Calculated properties

[r2SCAN+D4] TiSe5 in Fmm2: mass density = 4.82 g/cc, formation energy with respect to competing phases = 73 meV/atom, D(E_F) = 0.01 per eV per atom
[Boltzmann equation in r2SCAN, with Zn's mass set to 9] cubic ZnTe, temperature: 300, mass of: Zn, mass: 9.0: relative coherence contribution to the lattice thermal conductivity at 300 K (BTE, r2SCAN, one element's mass changed) = 0.67 %, relative weight of four-phonon processes in the scattering of heat-conducting phonons at 300 K after changing the mass of one atomic species (r2SCAN Boltzmann transport) = 13.8 %, Λ_50 at 300 K (phonon BTE, r2SCAN, mass of one element changed) = 454.5 nm, a-axis lattice thermal conductivity κ_lat at 300 K with mass substitution on one element (r2SCAN, phonon BTE) = 35.73 W m-1 K-1, b-axis lattice thermal conductivity at 300 K (BTE, r2SCAN) with the atomic mass of one element changed = 35.73 W m-1 K-1, phonon thermal conductivity in the c direction at 300 K from the BTE with r2SCAN force constants and one element assigned a different mass = 35.73 W m-1 K-1
[r2SCAN meta-GGA] C3 Nb1 Sc2 in Immm: mass density = 5.04 g/cc, formation energy with respect to competing phases = 78 meV/atom, cohesive energy (E_coh) = 6.84 eV per atom, D(E_F) = 0.37 per eV per atom
[r2SCAN meta-GGA] Au1 Cu1 Hf2 Zr2 in Cmmm, (010)-oriented surface: E_vac − E_F = 4.40 eV
[r2SCAN meta-GGA] Cl2 Fr4 Se1 in Cmmm: K_0 = 6 GPa
[r2SCAN+rVV10] Co4 La1 Sb9 Sn3 in R3: maximum directional lattice thermal conductivity at 300 K from the Boltzmann transport equation with r2SCAN = 4.47 W m-1 K-1
[r2SCAN meta-GGA] ordered CuGa0.5Al1.5 in P-4m2: spin polarization of the current (negative for minority spin) = 0.00 %, smallest principal value of the plasma frequency tensor = 7.65 eV, largest plasma energy ħω_p along any direction = 8.16 eV, resistivity–mean free path product = 9.7 10⁻¹⁶ Ω m², resistivity times electron mean free path along the axis where the product is smallest = 9.3 10⁻¹⁶ Ω m², resistivity scaling figure of merit ρ_0 × λ (worst axis) = 10.8 10⁻¹⁶ Ω m²
[G0W0 from r2SCAN] Al2 C1 Ga1 in P-3m1: G0W0 electron lifetime at 2 eV = 11.7 fs, mean free path for inelastic scattering of 2 eV electrons at the G0W0 level = 9.6 nm, mean free path for inelastic scattering of 5 eV electrons at the G0W0 level = 2.3 nm, quasihole lifetime at 2 eV from one-shot GW = 14.4 fs, inelastic mean free path (IMFP) of 2 eV holes from G₀W₀ = 8.8 nm
[r2SCAN+rVV10] As2 S3 in Ia-3: V/N = 24.3 Å³/atom; vs measured: As2 S3 (P21/c): volume = 23.38 Å³/atom (diffraction)
[r2SCAN meta-GGA] KNa3Ba4Mg4Ga4Se16 in I-4: ε_∞ = 5.00, frequency of the lowest Γ-point optical mode = -12 1/cm, ω_max(Γ) with LO–TO splitting = 346 1/cm
[r2SCAN meta-GGA] MgZnBr4 in Cmcm: shear elastic modulus = 14 GPa, modulus of elasticity = 35 GPa
[r2SCAN meta-GGA] AgRuO4 in I41/a: K_0 = 61 GPa
[r2SCAN meta-GGA] Al2 F12 Li1 Na5 in R3: magnetic moment = 0.00 μB per atom
[r2SCAN meta-GGA] Os1 Te2 in Pnnm: mass density = 10.61 g/cc, formation energy with respect to competing phases = -146 meV/atom, cohesive energy (E_coh) = 4.37 eV per atom
[r2SCAN meta-GGA] YTaIr2Sb2 in I-42d, (103) surface: γ_surf = 1.74 J m⁻²
[r2SCAN meta-GGA] Cr1 Te2 Zn1 in I-42d, (102)-oriented surface: E_vac − E_F = 5.02 eV